According to rev-vdW-DF2, Sb substituting for S in SnGeSSe (Pmn21) (25% Sb) has a lattice constant a of 3.990 Å, a lattice constant b of 11.72 Å, a lattice constant c of 4.340 Å, a mean distance from the doped site to its 3 nearest neighbours of 2.942 Å and a change in volume per atom of 5.220 %. At the r²SCAN level, chalcopyrite magnesium silicon arsenide (I-42d, No. 122) shows a lattice constant a of 5.911 Å, a lattice constant c of 10.70 Å, a density of 3.593 g/cm³, a mean distance to the nearest neighbour of 2.424 Å and a shortest distance between two atoms of 2.360 Å. In the lab, MgSiAs2 (I-42d) shows a = 5.908, c = 10.6 Å. At the GGA-PBEsol level, RbYF4 (R-3m, No. 166) shows a lattice constant a of 3.991 Å and a lattice constant c of 21.78 Å. According to GGA-PBEsol, LiMg2 (P-3m1, No. 164) has a lattice constant a of 3.158 Å and a lattice constant c of 15.06 Å.